How well do first-principles methods describe C4H16N10O6Se (P-1)?

Volume
- expt.: 9.23 Å³/atom (120 K, diffraction)
- calculated, r²SCAN+rVV10: 8.84 Å³/atom